First-principles data

Calculations on Zr₃NbN [Pm-3m] with MS0 yield an average volume per atom of 18.1 Å3/atom.
Calculations on Pb₂Hf₂ZrO₈ [C2/m] (P = 5 GPa) with PET-OMat-S (machine-learned potential) yield an average volume per atom of 15.2 Å3/atom.
With DFT (r2SCAN), we obtain for Pd₃Cd [Pm-3m] an average volume per atom of 16.0 Å3/atom.
With hybrid DFT (HSE06), we obtain for Sn₂Ge₃Se₂Te₃ [Imm2] (+3% uniaxial strain parallel to [001]) an average volume per atom of 28.4 Å3/atom.
Calculations on nickel orthosilicate spinel (-1% uniaxial strain parallel to [111]) with hybrid DFT (HSE06) yield an average volume per atom of 9.3 Å3/atom. In the lab, unstrained Ni2SiO4 (Fd-3m) shows a volume of 9.30 Å³/atom (293 K, diffraction).
With DFT-LDA, we obtain for NaTiSe₄ [P2₁/c] ((010) in-plane biaxial strain of +2%) an average volume per atom of 23.3 Å3/atom. Measurements on unstrained NaTiSe4 (P21/c) find a volume of 23.86 Å³/atom (diffraction).
With DFT (PBEsol), we obtain for Mg₄Au₃In [R-3m] an average volume per atom of 18.3 Å3/atom.
Calculations on UPdPt4 [F-43m] with SevenNet-l3i5 (machine-learned potential) yield an average volume per atom of 17.6 Å3/atom.